Ga3AlPAs3 (Pmm2, #25), under biaxial strain of +3% in the (001) plane by TASK -> theoretical lowest direct band-gap energy E_dir 1.603 eV
SrAl2O4 (C2), +0.75% biaxial strain in the (010) plane by LDA -> theoretical lowest direct band-gap energy E_dir 4.196 eV; vs experiment: unstrained SrAl2O4 (P21): band gap = 6.5 eV